## 4H-SnSe2 [P63mc]
HSE12 results
calculated band gap E<sub>g</sub>: 1.3 eV
experiment: SnSe2 (P-3m1): band gap 1.02 eV

## ordered Mg<sub>0.5</sub>Cd<sub>0.5</sub>I [No. 194]
hybrid DFT (HSE06) results
calculated band gap E<sub>g</sub>: 1.7 eV

## Pb<sub>3</sub>HgTe<sub>4</sub> [No. 123]
hybrid DFT (HSE06) results
calculated band gap E<sub>g</sub>: 0.0 eV

## RuCd<sub>2</sub> [No. 140], on the lattice of RuSn2
hybrid DFT (HSE06) results
calculated band gap E<sub>g</sub>: 0.0 eV

## Zr<sub>3</sub>NbN<sub>4</sub> [No. 221], on the lattice of Ti3NbN4
DFT (LDA) results
calculated band gap E<sub>g</sub>: 0.0 eV

## BaPdSe [Cmcm]
r2SCAN+SOC results
remark: doubtful: so small a gap may close between the k-points
calculated band gap E<sub>g</sub>: 0.0 eV

## ordered LaCuGe<sub>0.5</sub>Si<sub>0.5</sub> [No. 99]
vdW-DF2 results
calculated band gap E<sub>g</sub>: 0.0 eV

## LaCuSb2 [P4/nmm]
hybrid DFT (HSE06) results
calculated band gap E<sub>g</sub>: 0.0 eV
experiment: band gap 0 eV (a metal, no gap)

## RbNa<sub>5</sub>H<sub>6</sub> [No. 189]
hybrid DFT (HSE06) results
calculated band gap E<sub>g</sub>: 3.3 eV

## YPdHgGe2 [I-4m2]
hybrid DFT (HSE06) results
calculated band gap E<sub>g</sub>: 0.0 eV

## PbSnSSe [No. 160], -3% biaxial strain in the (0001) plane, other dimensions held
hybrid DFT (HSE06) results
calculated band gap E<sub>g</sub>: 0.0 eV

## Pb2Ge2STe3 [R3m], +2.4% biaxial strain in the (0001) plane
RS-DDH results
calculated band gap E<sub>g</sub>: 1.0 eV

## RbZnSb [F-43m]
hybrid DFT (HSE06) results
calculated band gap E<sub>g</sub>: 0.0 eV

## 2H-WS<sub>2</sub>, at 3 GPa
HSE06+D3(BJ) results
calculated band gap E<sub>g</sub>: 1.4 eV
experiment: WS2 (2H, P63/mmc) at ambient pressure: band gap 1.35 eV

## Sc<sub>6</sub>CuP<sub>2</sub> [No. 189]
N12 results
calculated band gap E<sub>g</sub>: 0.0 eV

## Ag<sub>2</sub>FeSiS<sub>4</sub> [No. 42]
hybrid DFT (HSE06) results
calculated band gap E<sub>g</sub>: 2.8 eV